Simulation summary

RuSn2 (I4/mcm, no. 140), biaxial ε_∥ = +1.6%, (100) plane by DFT-HSE06 (remark: without LO-TO splitting) => maximum zone-center phonon frequency (no LO-TO splitting) 225 cm^-1
Rb4HFBr2 (P2/m) by DFT-PBEsol (remark: without LO-TO splitting) => maximum zone-center phonon frequency (no LO-TO splitting) 542 cm^-1
orthorhombic silicon disulfide (Ibam, no. 72), under uniaxial strain of -3% in the [100] direction by DFT (LDA) (remark: doubtful: it relaxed to a cell whose proportions differ from the given one's by over 8%; without LO-TO splitting) => maximum zone-center phonon frequency (no LO-TO splitting) 622 cm^-1; vs experiment: unstrained SiS2 (bulk chain structure of edge-sharing tetrahedra, Ibam): highest zone-centre phonon = 630 cm⁻¹ (Raman)
TiV2Sb (P4_2/mmc, no. 131) by SevenNet-0 (machine-learned potential) (remark: without LO-TO splitting) => maximum zone-center phonon frequency (no LO-TO splitting) 306 cm^-1
Rh5Ni (P4/mmm, no. 123), under uniaxial strain of +2% in the [001] direction, other dimensions fixed by DFT-HSE06 (remark: without LO-TO splitting) => maximum zone-center phonon frequency (no LO-TO splitting) 256 cm^-1
NaHClBr (Cm), -0.75% biaxial strain in the (100) plane by r²SCAN+D3(BJ) (remark: without LO-TO splitting) => maximum zone-center phonon frequency (no LO-TO splitting) 1258 cm^-1
Ba2CaLaSb2 (P-4m2, no. 115) by DFT-HSE06 (remark: without LO-TO splitting) => maximum zone-center phonon frequency (no LO-TO splitting) 168 cm^-1
SrMg2PtGe (I4mm, no. 107) by DFT-PBEsol (remark: without LO-TO splitting) => maximum zone-center phonon frequency (no LO-TO splitting) 280 cm^-1
Ag5Sn (P-62m, no. 189), biaxial ε_∥ = -1%, (0001) plane by DFT-HSE06 (remark: without LO-TO splitting) => maximum zone-center phonon frequency (no LO-TO splitting) 152 cm^-1
Fr2AgAsCl6 (Fm-3m, no. 225), biaxial ε_∥ = +1.2%, (001) plane by DFT-PBEsol (remark: without LO-TO splitting) => maximum zone-center phonon frequency (no LO-TO splitting) 256 cm^-1
AgCuGa2Se4 (I-4), at 6 GPa by DFT-HSE06 (remark: without LO-TO splitting) => maximum zone-center phonon frequency (no LO-TO splitting) 283 cm^-1
MgGa2Se2Te2 (C2), +1% biaxial strain in the (100) plane by DFT-r2SCAN (remark: without LO-TO splitting) => maximum zone-center phonon frequency (no LO-TO splitting) 264 cm^-1
ordered Fe3Sn0.5Ge0.5 (P4/mmm, no. 123), in the unit cell of Fe6AlGe by DFT-r2SCAN (remark: without LO-TO splitting) => maximum zone-center phonon frequency (no LO-TO splitting) 324 cm^-1
ordered K0.5Rb1.5PtH2 (P-4m2, no. 115) by DFT-PBEsol (remark: without LO-TO splitting) => maximum zone-center phonon frequency (no LO-TO splitting) 2003 cm^-1
In4N3P (P3m1) by DFT-HSE06 (remark: without LO-TO splitting) => maximum zone-center phonon frequency (no LO-TO splitting) 571 cm^-1
TaNi2 (Cmmm), on the lattice of TaRh2 by DFT-HSE06 (remark: without LO-TO splitting) => maximum zone-center phonon frequency (no LO-TO splitting) 148 cm^-1
HfTiMoNi (F-43m, no. 216) by DFT-HSE06 (remark: without LO-TO splitting) => maximum zone-center phonon frequency (no LO-TO splitting) 243 cm^-1
Fr2PbCl4 (I4/mmm, no. 139) by DFT-PBEsol (remark: without LO-TO splitting) => maximum zone-center phonon frequency (no LO-TO splitting) 195 cm^-1
rock-salt HfC (Fm-3m), +3% biaxial strain in the (111) plane, other dimensions held by DFT-HSE06 (remark: without LO-TO splitting) => maximum zone-center phonon frequency (no LO-TO splitting) 371 cm^-1
LiBC (P-6m2) by DFT (LDA) (remark: without LO-TO splitting) => maximum zone-center phonon frequency (no LO-TO splitting) 1226 cm^-1; vs experiment: LiBC (hexagonal layered, P63/mmc): highest zone-centre phonon = 1174 cm⁻¹ (powder, 300 K, infrared reflectivity with oscillator fit)
TiV2Co6Sn3 (Immm, no. 71), 16 GPa by DFT-r2SCAN (remark: without LO-TO splitting) => maximum zone-center phonon frequency (no LO-TO splitting) 311 cm^-1
In3GaSbAs3 (Amm2), +2.4% biaxial strain in the (100) plane by SevenNet-0 (machine-learned potential) (remark: without LO-TO splitting) => maximum zone-center phonon frequency (no LO-TO splitting) 185 cm^-1
CaBeZn2O4 (I-42m) by SevenNet-l3i5 (machine-learned potential) (remark: without LO-TO splitting) => maximum zone-center phonon frequency (no LO-TO splitting) 691 cm^-1
infinite-layer LaNiO2, -2.4% (001) biaxial strain, out-of-plane dimension fixed by LDA+U (remark: doubtful; without LO-TO splitting) => maximum zone-center phonon frequency (no LO-TO splitting) 652 cm^-1